Simulation summary

We ran DFT-PBEsol on La3Ag (P4/mmm, No. 123) and found that its Θ_D (elastic) is 167.2 K.

When Cs2YScS4 (P-3m1, No. 164) is calculated with DFT-PBEsol, the VRH shear modulus G is 28.48 GPa, the Hill-averaged Young's modulus is 71.31 GPa, the elastic stiffness c11 is 82.85 GPa, the elastic stiffness c12 is 28.91 GPa and the elastic stiffness c13 is 27.20 GPa.

We ran DFT (LDA) on VNb2 (I4/mmm, No. 139) (fixed VW2 cell) and found that its density of states within about 0.2 eV of the Fermi energy is 1.335 states/eV per atom and its ⟨v_F⟩ is 4.531 10⁵ m/s.

When Y4RuZn3 (P4/mmm, No. 123) (fixed Y4RuCu3 cell) is calculated with DFT-r2SCAN, the average nearest-neighbor distance ⟨d_NN⟩ is 2.965 Å and the ⟨d⟩ from the Zn site to its 8 NNs is 3.009 Å.

When HfSnS2Se2 (Pm) is calculated with rev-vdW-DF2 (remark: without LO-TO splitting), the highest-frequency Γ mode without LO–TO splitting is 305 cm-1.

When AlSBr (Pmn21, No. 31) (fixed GaSBr cell) is calculated with BEEF-vdW (remark: without LO-TO splitting), the highest-frequency Γ mode without LO–TO splitting is 462 cm-1.

We ran DFT-HSE06 on Hg4Zn2S3Se3 (P3m1, No. 156) and found that its calculated energy band gap is 0.44 eV.

We ran DFT-PBEsol on TaPtCu4 (F-43m, No. 216) and found that its K_0 is 223 GPa.

When CaY2P (R-3m) is calculated with MACE-MPA-0 (machine-learned potential), the mean atomic volume is 31.3 A^3/atom.

When KIF2 (P63/mmc) (-3% biaxial strain in the (10-10) plane) is calculated with DFT-r2SCAN (remark: without LO-TO splitting), the highest-frequency Γ mode without LO–TO splitting is 477 cm-1.

When Cd3SSe2 (Cmc21) is calculated with DFT-HSE06, the calculated E_g (direct) is 1.854 eV.

We ran HSE12 on gray antimony (Sb) and found that its lowest zone-center optical phonon frequency (negative if imaginary) is 136.7 cm-1.

We ran DFT-r2SCAN on Co2FeAl (Fm-3m, No. 225) (-2.4% uniaxial deformation along [001]) and found that its net spin moment is 1.25 Bohr magnetons per atom. When unstrained Co2FeAl (L2_1, Fm-3m) is measured, the saturation moment per atom is 1.32 μB (4 K).

We ran DFT-r2SCAN on AuSn2 (Pnnm) (+4.5% biaxial strain in the (010) plane, other dimensions held) (remark: without LO-TO splitting) and found that its highest-frequency Γ mode without LO–TO splitting is 132 cm-1.

When ordered CaAuAs0.25P0.75 (Imm2, No. 44) is calculated with DFT-PBEsol, the mean interatomic distance between phosphorus and its 3 nearest neighbouring atoms is 2.447 Å.

When YAg (Pm-3m, No. 221) is calculated with DFT-r2SCAN, the density of states within about 0.4 eV of the Fermi energy is 0.654 states/eV per atom.

We ran DFT-PBEsol on TaTi2C3 (P-6m2, No. 187) and found that its mean atomic volume is 10.8 A^3/atom.

We ran EAM (force field) on TiAg (Pmma) (-1.2% biaxial strain in the (010) plane) and found that its lowest zone-center optical phonon frequency (negative if imaginary) is 70.77 cm-1.

We ran r2SCAN+D3(BJ) on ordered PtSSe0.5Te0.5 (Pm, No. 6) (shear strain of +0.75% between the [010] and [100] directions) and found that its density of states within about 0.2 eV of the Fermi energy is 0.176 states/eV per atom, its E(ε) − E(0) is 0.139 meV atom⁻¹ and its tangential stress is 0.272 GPa.

We ran DFT-r2SCAN on ordered Sc0.5In0.5N (R-3m, No. 166) and found that its calculated energy band gap is 2.26 eV.

When Ba2AgAuSb2 (Pc, No. 7) (+1% uniaxial deformation along [100]) is calculated with HISS, the mean atomic volume is 31.7 A^3/atom.

When ordered Sn0.875Ge0.125AsSe (P2, No. 3) is calculated with rVV10, the K_0 is 25 GPa.

When Co8Al3C (P422, No. 89) is calculated with DFT-PBEsol, the lowest zone-center optical phonon frequency (negative if imaginary) is 58.28 cm-1.

When Ga2AlP2As (Imm2, No. 44) is calculated with DFT-r2SCAN, the hole effective mass (harmonic mean over directions) is 0.244 m_0.

We ran DFT (LDA) on PtPd3 (Cmmm) (remark: without LO-TO splitting) and found that its highest-frequency Γ mode without LO–TO splitting is 243 cm-1.

We ran r2SCAN+SOC on Pd4Zn2InSn (P4/mmm, No. 123) and found that its density of states within about 0.2 eV of the Fermi energy is 0.334 states/eV per atom.

When scheelite-type BaWO4 (4.5 GPa) is calculated with DFT-r2SCAN, the unit-cell parameter a is 5.554 Å, the c lattice constant is 12.31 Å, the crystallographic density D_x is 6.738 g/cm3, the average nearest-neighbor distance ⟨d_NN⟩ is 1.929 Å, the minimum first-shell distance around W is 1.779 Å and the distance from tungsten to the furthest atom in its first coordination sphere is 1.779 Å. Measurements on BaWO4 (I41/a) at ambient pressure find a = 5.604, c = 12.708 Å (X-ray powder diffraction). Measurements on BaWO4 (tetragonal, I41/a) at ambient pressure find a density of 6.35 g/cm³.

We ran DFT (LDA) on NaLaSe2 (P-3m1) and found that its hole effective mass (harmonic mean over directions) is 0.588 m_0.

We ran DFT-r2SCAN on InGaB3As5 (Cm) and found that its crystallographic density D_x is 5.515 g/cm3, its average nearest-neighbor distance ⟨d_NN⟩ is 2.188 Å, its unit-cell parameter a is 19.08 Å, its b-axis length is 3.639 Å, its c lattice constant is 5.344 Å and its interaxial angle β in the conventional cell is 106.2 degrees.

We ran DFT-PBEsol on Heusler FeCo2Ga (-1.5% uniaxial deformation along [111]) and found that its mean atomic volume is 11.1 A^3/atom. As measured, unstrained FeCo2Ga (Fm-3m) has a volume of 11.80 Å³/atom (diffraction).

We ran DFT-PBEsol on φ-AgIn2 ((110) plane strained biaxially by -1.5%) and found that its density of states within about 0.2 eV of the Fermi energy is 0.389 states/eV per atom, its E(ε) − E(0) is 1.126 meV atom⁻¹ and its mean in-plane stress σ_∥ (positive = tensile) is -0.790 GPa.

We ran PET-OMat-S (machine-learned potential) on Sr4PtAu (P4/mmm, No. 123) and found that its elastic stiffness c44 is 6.68 GPa, its Poisson's ratio (Voigt–Reuss–Hill average) is 0.324, its polycrystalline longitudinal sound velocity is 2.869 km s⁻¹, its S-wave velocity of the polycrystalline material is 1.464 km s⁻¹ and its Θ_D (elastic) is 147.9 K.